First-principles data

When antimony incorporated on the magnesium sublattice (Sb<sub>Mg</sub>) in spinel Mg<sub>2</sub>VO<sub>4</sub> (1-in-8 replacement) is calculated with DFT (PBEsol), the lattice constant a is 8.459 Å, the mean distance from the doped site to its 6 nearest neighbours is 2.217 Å and the change in volume per atom is 4.820 %.

We ran hybrid DFT (HSE06) on Nb<sub>2</sub>NiSi<sub>2</sub> (C2/m, No. 12) and found that its bulk modulus is 220 GPa.

When Cd<sub>2</sub>ZnSeTe<sub>2</sub> (Cm, No. 8) is calculated with DFT (r2SCAN), the volume is 31 Å³ per atom.

When the (11-20) surface of BaAlSnH (P3m1) (11.4 Å film) is calculated with DFT-LDA (remark: doubtful: it includes the strain energy of another functional's geometry), the surface energy is 0.9 J/m².

We ran PET-OMAD-S+D3(BJ) (machine-learned potential) on a freestanding sheet of YInI<sub>6</sub> (C2, No. 5) (3 monolayers) and found that its cleavage energy is 0.4 J/m².

When a neutral carbon interstitial (C<sub>i</sub>) in ordered Si<sub>1.5</sub>Ge<sub>0.5</sub>C (P-4m2, No. 115) (supercell size: 48 atoms) is calculated with DFT-LDA, the density of states within about 0.4 eV of the Fermi level is 0.169 states/eV per atom.

We ran DFT-LDA on a (0001)-oriented surface of Pt<sub>3</sub>Te<sub>2</sub> (R32, No. 155) (10.6 Å thick film) and found that its density of states within about 0.2 eV of the Fermi level is 0.551 states/eV per atom.

When ordered Zr<sub>0.25</sub>Ti<sub>0.75</sub>N (Cmmm, No. 65) is calculated with DFT (r2SCAN), the lattice constant a is 6.134 Å, the lattice constant b is 8.668 Å and the lattice constant c is 3.072 Å.

When tantalum incorporated on the hafnium sublattice (Ta<sub>Hf</sub>) (13-fold site) in Hf<sub>3</sub>Pd<sub>4</sub>Ge<sub>2</sub>Si<sub>2</sub> (C2/m, No. 12) (1-in-9 replacement) is calculated with DFT (PBEsol), the substitution energy is 1.6 eV.

We ran HSE06+D3(BJ) on P substituting for Sb in paraelectric SbSI (Pnma) (1 in 8) and found that its calculated widest gap near the Fermi level is 2.223 eV and its calculated gap between filled and empty levels is 2.223 eV. As measured, undoped SbSI (Pnma) has a band gap of 1.88 eV.

We ran SOGGA11 on a neutral Ni vacancy in Sr2NiGe2 (C2/m) (30-atom cell, from the pure elements) (remark: doubtful: it includes the strain energy of another functional's geometry) and found that its defect formation energy is 1.4 eV.

We ran DFT (r2SCAN) on AlB2-type CrB2 (P6/mmm) and found that its density of states within about 0.4 eV of the Fermi level is 0.396 states/eV per atom, its spin polarisation near the Fermi level is 63.10 % and its largest spin moment on one atom is 2.060 μB. In experiments on it, the ordered moment is 0.5 μB (hexagonal C32 (AlB2-type), single crystal, for Cr, neutron scattering).

When La substituting for Lu in Lu2Si2O7 (C2/m) (1 in 6) is calculated with hybrid DFT (HSE06), the calculated widest gap near the Fermi level is 6.533 eV and the calculated gap between filled and empty levels is 6.533 eV. As measured, undoped Lu2Si2O7 (C2/m) has an optical gap of 7.15 eV (10 K, exciton peak in synchrotron VUV luminescence excitation).

We ran DFT-LDA on Ga4TeSeS2 (#6) (remark: doubtful: it includes the strain energy of another functional's geometry) and found that its energy of formation is -0.5 eV per atom.

We ran B3PW91 on a neutral vacancy on the astatine sublattice (V<sub>At</sub>) in MnAt<sub>2</sub> (C2/m, No. 12) (supercell size: 36 atoms) and found that its largest spin moment on one atom is 4.537 μB.

When a (001)-oriented surface of TlCl (Fm-3m, No. 225) (12.7 Å thick film) is calculated with sX-LDA, the calculated smallest direct gap is 3.402 eV. Experimentally, bulk TlCl (CsCl structure, Pm-3m) has a smallest direct gap of 3.41 eV (4.2 K, X6+ to X6-).

When a (100)-oriented surface of Fe<sub>2</sub>Pt<sub>3</sub> (Fdd2, No. 43) (9.2 Å thick film) is calculated with DFT (PBEsol), the net moment is 1.4 μB per atom.

We ran mBEEF on a (100)-oriented surface of AgSbS (Pnma, No. 62) (12.3 Å thick film) (remark: doubtful: it includes the strain energy of another functional's geometry) and found that its surface energy is 0.2 J/m².

We ran TASK on a neutral vacancy on the aluminum sublattice (V<sub>Al</sub>) (site 2 of 3) in InAl<sub>5</sub>P<sub>6</sub> (C222, No. 21) (supercell size: 24 atoms) and found that its calculated gap between filled and empty levels is 0.000 eV.

We ran r2SCAN+SOC on a neutral iridium-on-aluminum antisite (Ir<sub>Al</sub>) in Zr<sub>3</sub>IrCoNiAl<sub>3</sub> (P3, No. 143) (27-atom cell, μ<sub>i</sub> = μ<sub>i</sub>(pure element)) (remark: doubtful: it includes the strain energy of another functional's geometry) and found that its defect formation energy is 0.6 eV.

We ran DFT (PBEsol) on a (101)-oriented surface of Ta<sub>4</sub>NiP (P4/mcc, No. 124) (5.7 Å thick film) and found that its density of states within about 0.2 eV of the Fermi level is 1.083 states/eV per atom.

When a neutral Al vacancy (12-fold site) in ZrCu4Al8 (Immm) (26-atom cell, from the pure elements) is calculated with DFT (r2SCAN), the defect formation energy is 0.3 eV.

We ran DFT (r2SCAN) on a (110)-oriented surface of GaAsO<sub>4</sub> (C222<sub>1</sub>, No. 20) (15.0 Å thick film) and found that its ionization potential is 8.9 eV.

When Nb<sub>11</sub>W<sub>5</sub> (Pm-3m, No. 221) is calculated with DFT (r2SCAN), the density of states within about 0.4 eV of the Fermi level is 0.975 states/eV per atom.

We ran HSE06+D3(BJ) on a freestanding sheet of CaSn<sub>2</sub>S<sub>5</sub> (Pmmn, No. 59) (3 monolayers) and found that its mean electron mass is 0.28 electron masses.

When a neutral P interstitial in MnCoP6 (C2/m) (32-atom cell, from the pure elements) is calculated with DFT (r2SCAN), the defect formation energy is 0.9 eV.

We ran DFT (r2SCAN) on LaYP<sub>2</sub> (R-3m, No. 166) and found that its density of states within about 0.2 eV of the Fermi level is 0.056 states/eV per atom.

We ran N12 on a (10-10)-oriented surface of Sc<sub>4</sub>RhAu<sub>2</sub>Ag (R-3m, No. 166) (6.8 Å thick film) (remark: doubtful: it includes the strain energy of another functional's geometry) and found that its surface energy is 1.4 J/m².

When selenium incorporated on the sulfur sublattice (Se<sub>S</sub>) in AuAg<sub>2</sub>S<sub>2</sub> (I4/mmm, No. 139) (1-in-10 replacement) is calculated with DFT-LDA (remark: doubtful: it includes the strain energy of another functional's geometry), the substitution energy is 0.5 eV.

When Pd substituting for Mg in wurtzite MgTe (P63mc) (1 in 36) is calculated with DFT (r2SCAN), the lattice constant a is 4.575 Å, the lattice constant c is 7.432 Å, the mean distance from the doped site to its 4 nearest neighbours is 2.706 Å and the change in volume per atom is -0.391 %.

When the (100) surface of Ag3CuIn (Pnma) (7.0 Å film) is calculated with DFT (r2SCAN), the work function is 4.1 eV.

We ran HSE03 on a (110)-oriented surface of Al<sub>2</sub>Se<sub>3</sub> (Imm2, No. 44) (7.3 Å thick film) and found that its electron affinity is 3.6 eV.